At the DFT-HSE06 level, Ga1 O3 Sc1 (R$\bar{3}$) shows a computed smallest direct band-gap energy E$_g$,dir of 6.29 eV and a computed fundamental gap including spin–orbit effects of 6.20 eV.
At the DFT-HSE06 level, C1 O3 Tl2 (C2/m) shows a computed smallest direct band-gap energy E$_g$,dir of 4.01 eV and a computed fundamental gap including spin–orbit effects of 3.48 eV.
According to DFT-HSE06, tetragonal perovskite BaTiO$_3$ has a computed smallest direct band-gap energy E$_g$,dir of 3.89 eV, a D$_{calc}$ of 6.00 g/cm³ and a formation energy with respect to competing phases of -26 meV atom⁻¹. Experiment gives BaTiO3 (P4mm) a smallest direct gap of 3.05 eV (tetragonal, single crystal, 298 K, from k^2 extrapolation, optical absorption edge) and a density of 6 g/cm³ (perovskite, approximate).
At the DFT-HSE06 level, P3 Rb1 Zn4 (P4/mmm) shows a computed smallest direct band-gap energy E$_g$,dir of 0.98 eV and a computed fundamental gap including spin–orbit effects of 0.96 eV.
According to DFT-HSE06, Lu2 O5 Si1 (P2$_1$/c) has a computed smallest direct band-gap energy E$_g$,dir of 6.71 eV. Measurements on Lu2 O5 Si1 (C2/c) find an optical gap of 6.6 eV (8 K).
At the DFT-HSE06 level, ZnScGaO4 (C2/m) shows a computed smallest direct band-gap energy E$_g$,dir of 4.51 eV.
According to DFT-HSE06, Cs2 O3 Sn2 (Pnma) has a computed smallest direct band-gap energy E$_g$,dir of 3.45 eV.
According to DFT-HSE06, Ca12 O32 Tc1 V7 (P1) has a computed smallest direct band-gap energy E$_g$,dir of 3.08 eV.
According to DFT-HSE06, Ba2 Li3 N4 Ta1 (C2/c) has a computed smallest direct band-gap energy E$_g$,dir of 3.60 eV.
According to r2SCANh, ordered Mg$_{0.5}$Hg$_{0.5}$O (R$\bar{3}$m) has a computed smallest direct band-gap energy E$_g$,dir of 3.60 eV, a D$_{calc}$ of 8.05 g/cm³ and a formation energy with respect to competing phases of 8 meV atom⁻¹.
At the DFT-r2SCAN level, C2 O6 Ti1 (P2$_1$/c) (no spin) shows a computed smallest direct band-gap energy E$_g$,dir of 2.38 eV.
At the DFT-HSE06 level, Na1 Te1 Tl1 (Pnma) shows a computed smallest direct band-gap energy E$_g$,dir of 1.10 eV and a computed fundamental gap including spin–orbit effects of 0.92 eV.